* Al3PAs2 (P3m1), under +1.2% of biaxial strain in the (0001) plane ({111} on the underlying cubic axes): SCAN calculated widest DOS gap near the Fermi level E$_F$ 1.723 eV, calculated energy gap between occupied and unoccupied states 1.723 eV
* cubic SrTiO3 (Pm-3m): DFT-r2SCAN calculated widest DOS gap near the Fermi level E$_F$ 2.262 eV, calculated energy gap between occupied and unoccupied states 2.262 eV; vs experimental value: band gap 3.2 eV (298 K)
* low-pressure Mg$_3$BN$_3$: AM05 calculated widest DOS gap near the Fermi level E$_F$ 1.372 eV, calculated energy gap between occupied and unoccupied states 1.372 eV
* In1 N3 Sc1 Y1 (I4mm), neutral point defect $\mathrm{Va_{Sc}}$, 30-atom supercell: vdW-DF-cx (remark: doubtful: the moment doesn't fit the electron count, so bands are partly filled on this k-mesh) calculated widest DOS gap near the Fermi level E$_F$ 1.085 eV, calculated energy gap between occupied and unoccupied states 0.000 eV
* Al2 Ga1 In1 O6 (Cm): PBEsol+D3(BJ) calculated widest DOS gap near the Fermi level E$_F$ 2.502 eV, calculated energy gap between occupied and unoccupied states 2.502 eV
* PbSi2N4 (I-42d): DFT-HSE06 (remark: doubtful) calculated widest DOS gap near the Fermi level E$_F$ 2.018 eV
* Al3 Ga1 Mg2 O8 (P1), point defect $\mathrm{Ge_{Al}}$ (site 3 of 3), 1 of 6 replaced: DFT-r2SCAN (remark: doubtful: the moment doesn't fit the electron count, so bands are partly filled on this k-mesh) calculated widest DOS gap near the Fermi level E$_F$ 1.713 eV, calculated energy gap between occupied and unoccupied states 0.000 eV
* In5AlP6 (P-4m2), neutral Al-on-In antisite (site 3 of 3), 24-atom cell: PBE+rVV10L calculated widest DOS gap near the Fermi level E$_F$ 0.816 eV, calculated energy gap between occupied and unoccupied states 0.816 eV
* ordered GaTe$_{0.5}$Se$_{0.5}$ (P6$_3$mc), neutral point defect $\mathrm{Se_{Te}}$, 32-atom supercell: HSE06@PBE calculated widest DOS gap near the Fermi level E$_F$ 1.069 eV, calculated energy gap between occupied and unoccupied states 1.069 eV; vs experimental value: GaTe0.5Se0.5 (alloy, monoclinic, C2/m): band gap 1.8 eV (nanostructure, photoluminescence)
* 4H-SiC, point defect $\mathrm{Sb_{Si}}$ (site 1 of 2), 1 of 16 replaced: revPBE+D3(BJ) calculated widest DOS gap near the Fermi level E$_F$ 2.159 eV, calculated energy gap between occupied and unoccupied states 0.000 eV; vs experimental value: undoped SiC (4H, P63mc): band gap 3.2 eV (scanning tunnelling spectroscopy)
* Mg2Ga3AlO8 (Imm2): rev-vdW-DF2 calculated widest DOS gap near the Fermi level E$_F$ 3.318 eV, calculated energy gap between occupied and unoccupied states 3.318 eV
* Cd1 Mg1 O4 Zn2 (Pm): DFT-PBEsol calculated widest DOS gap near the Fermi level E$_F$ 0.680 eV, calculated energy gap between occupied and unoccupied states 0.680 eV
* ordered GaP$_{0.75}$As$_{0.25}$ (P-4m2): HSE06@PBE calculated widest DOS gap near the Fermi level E$_F$ 2.004 eV, calculated energy gap between occupied and unoccupied states 2.004 eV; vs experimental value: GaP0.75As0.25 (alloy, F-43m): band gap 2.12 eV (300 K, indirect, single-crystal epitaxial film, optical measurement)
* Sc5In2N7 (R-3m), Ti substituting for Sc (site 1 of 3), 6.67% Ti: DFT-PBE calculated widest DOS gap near the Fermi level E$_F$ 0.602 eV, calculated energy gap between occupied and unoccupied states 0.000 eV
* Ga2AlPAs2 (I-4m2), neutral Al-on-Ga antisite, 30-atom cell: DFT-r2SCAN calculated widest DOS gap near the Fermi level E$_F$ 1.800 eV, calculated energy gap between occupied and unoccupied states 1.800 eV
* Ga1 S1, free-standing 2D crystal: HSE06@PBE calculated widest DOS gap near the Fermi level E$_F$ 3.305 eV, calculated energy gap between occupied and unoccupied states 3.305 eV
* Bi1 Sb1 Sn1 Te4, neutral point defect $\mathrm{Va_{Te}}$ (next to 3 Sb and 3 Sn) in a sheet, 28-atom supercell: LAK calculated widest DOS gap near the Fermi level E$_F$ 0.312 eV, calculated energy gap between occupied and unoccupied states 0.284 eV
* phenacite-type Ge$_3$N$_4$, point defect $\mathrm{O_{N}}$ (site 1 of 2), 1 of 16 replaced: WC calculated widest DOS gap near the Fermi level E$_F$ 1.205 eV, calculated energy gap between occupied and unoccupied states 0.000 eV
* Na2 S2 Zn1 (Ibam): HSE06@PBE calculated widest DOS gap near the Fermi level E$_F$ 3.414 eV, calculated energy gap between occupied and unoccupied states 3.414 eV
* Li3 P1 S2 Se2 (P-42$_1$m), neutral point defect $\mathrm{Li_{Se}}$, 32-atom supercell: DFT-r2SCAN calculated widest DOS gap near the Fermi level E$_F$ 1.113 eV, calculated energy gap between occupied and unoccupied states 0.000 eV
* F6 K1 Na1 Ti1 (F-43m), point defect $\mathrm{Ba_{K}}$, 1 of 4 replaced: DFT (LDA) calculated widest DOS gap near the Fermi level E$_F$ 4.905 eV, calculated energy gap between occupied and unoccupied states 0.000 eV
* Al1 Ga1 In2 O6 (P-6m2), point defect $\mathrm{N_{O}}$ (next to 1 Al), 1 of 24 replaced: DFT (LDA) calculated widest DOS gap near the Fermi level E$_F$ 1.519 eV, calculated energy gap between occupied and unoccupied states 0.000 eV
* vacancy-ordered double perovskite Cs$_2$SnCl$_6$ (Fm-3m), neutral point defect $\mathrm{Va_{Cl}}$, 36-atom supercell: HSE06@PBE calculated widest DOS gap near the Fermi level E$_F$ 2.287 eV, calculated energy gap between occupied and unoccupied states 0.944 eV, total spin magnetic moment of the cell 1 μ_B, largest atomic spin magnetic moment 0.205 μ_B; vs experimental value: undoped Cs2SnCl6 (Fm-3m): optical gap 4.89 eV (powder, diffuse reflectance)
* Sn2GeSiO8 (Cmmm), neutral O vacancy (next to 1 Ge and 2 Sn), 24-atom cell: HSE06@PBE calculated widest DOS gap near the Fermi level E$_F$ 2.500 eV, calculated energy gap between occupied and unoccupied states 2.500 eV
* Nb1 O5 P1 (P4/nmm), point defect $\mathrm{Ge_{P}}$, 1 of 4 replaced: mBJ calculated widest DOS gap near the Fermi level E$_F$ 4.045 eV, calculated energy gap between occupied and unoccupied states 0.000 eV
* Al1 O4 P1 (I-4), point defect $\mathrm{Ga_{Al}}$, 1 of 5 replaced: r²SCAN+rVV10 calculated widest DOS gap near the Fermi level E$_F$ 6.239 eV, calculated energy gap between occupied and unoccupied states 6.239 eV; vs experimental value: undoped Al1 O4 P1 (phase not stated): optical gap 8.1 eV
* ordered Mg$_{0.5}$Zn$_{0.5}$O (R-3m), point defect $\mathrm{Cl_{O}}$, 1 of 14 replaced: LAK calculated widest DOS gap near the Fermi level E$_F$ 3.011 eV, calculated energy gap between occupied and unoccupied states 0.000 eV; vs experimental value: Mg0.5Zn0.5O (alloy): band gap 4.5 eV (film, metastable solid solution)
* CdI2-type MgBr$_2$, at a (0001) biaxial strain of -0.5%: HSE06@PBE calculated widest DOS gap near the Fermi level E$_F$ 5.626 eV, calculated energy gap between occupied and unoccupied states 5.626 eV; vs experimental value: unstrained MgBr2 (P-3m1): band gap 8.2 eV
* Ge4SnSiN8 (R3m), neutral Ge vacancy (4-fold site), 28-atom cell: DFT-r2SCAN calculated widest DOS gap near the Fermi level E$_F$ 0.612 eV, calculated energy gap between occupied and unoccupied states 0.000 eV
* B-Ta$_2$O$_5$, point defect $\mathrm{N_{O}}$ (site 1 of 3), 5% N doping: HSE06@PBE calculated widest DOS gap near the Fermi level E$_F$ 2.197 eV, calculated energy gap between occupied and unoccupied states 1.521 eV, total spin magnetic moment of the cell 1 μ_B, largest atomic spin magnetic moment 0.254 μ_B; vs experimental value: undoped Ta2O5 (phase not stated): band gap 4.2 eV (300 K)
* MoWO6 (P4mm): r²SCANh calculated widest DOS gap near the Fermi level E$_F$ 1.103 eV, calculated energy gap between occupied and unoccupied states 1.103 eV
* Mo1 Se1 Te3 W1 (P3m1), point defect $\mathrm{Br_{Se}}$, 1 of 4 replaced: rev-vdW-DF2 calculated widest DOS gap near the Fermi level E$_F$ 0.471 eV, calculated energy gap between occupied and unoccupied states 0.000 eV